{"formula": "trigonal CN2Nb2Ti", "sg": "P-3m1, no. 164", "xc": "DFT-LDA", "DOS within ~0.2 eV of EF [states/eV per atom]": 0.452}
{"formula": "rhombohedral AuC4Cs3N4", "sg": "R3c, no. 161", "xc": "r2SCAN meta-GGA", "remark": "without LO-TO splitting", "highest phonon wavenumber at q = 0 (without LO–TO splitting) [cm^-1]": 2136}
{"formula": "tetragonal Fe6PbSi", "sg": "P4/mmm, no. 123", "xc": "DFT (PBEsol)", "C13 [GPa]": 175.6, "C33 [GPa]": 189.7, "C44 [GPa]": 121.3, "largest atomic spin magnetic moment [μB]": 2.668, "ν_VRH": 0.349, "aggregate compressional wave velocity VP [km s⁻¹]": 5.291}
{"formula": "B2 nickel monoaluminide", "sg": "Pm-3m, no. 221", "case": "[110]–[001] shear strain: +4.5%", "xc": "r2SCAN meta-GGA", "lowest zone-centre optic mode frequency (negative when imaginary) [cm^-1]": 279.6}
{"formula": "rhombohedral Al7As6Sb", "sg": "R3m, no. 160", "xc": "PET-OMAD-S+D3(BJ) (machine-learned potential)", "volume [Å3/atom]": 23.0}
{"formula": "tetragonal Pb5SSe4", "sg": "I4/mmm, no. 139", "xc": "r2SCAN meta-GGA", "electron effective mass m* [m0]": 0.16}
{"formula": "monoclinic F2O2Pb2Sr", "sg": "C2/m, no. 12", "xc": "r2SCAN meta-GGA", "calculated electronic band gap [eV]": 2.77}
{"formula": "cubic Mo3O8W", "sg": "Pm-3m, no. 221", "xc": "HISS", "Voigt–Reuss–Hill shear modulus [GPa]": 193.4, "polycrystalline Young's modulus (Hill) [GPa]": 485.8, "largest atomic spin magnetic moment [μB]": 1.443, "ν_VRH": 0.256, "aggregate compressional wave velocity VP [km s⁻¹]": 8.316, "transverse acoustic velocity vT in polycrystalline form [km s⁻¹]": 4.765}
{"formula": "monoclinic dicopper tin trisulfide", "xc": "DFT-LDA", "volume [Å3/atom]": 19.3, "measured": "volume = 20.11 Å³/atom (diffraction)"}
{"formula": "trigonal CdHg2SeTe2", "sg": "P3m1, no. 156", "xc": "DFT (PBEsol)", "remark": "without LO-TO splitting", "highest phonon wavenumber at q = 0 (without LO–TO splitting) [cm^-1]": 165}
{"formula": "tetragonal Ag2Al2La", "sg": "I4/mmm, no. 139", "xc": "DFT (PBEsol)", "C33 [GPa]": 113.8, "C44 [GPa]": 36.57, "direction-averaged Drude plasma frequency [eV]": 5.158, "intraband plasma energy for polarisation parallel to the basal plane [eV]": 4.843, "Drude ħω_p (c-axis component) [eV]": 5.736, "direction-averaged ρλ [10⁻¹⁶ Ω m²]": 11.74}
{"formula": "orthorhombic AlMoTiZn", "sg": "Pmmm, no. 47", "xc": "rSCAN", "remark": "doubtful: it includes the strain energy of another functional's geometry", "heat of formation [eV/atom]": -0.28}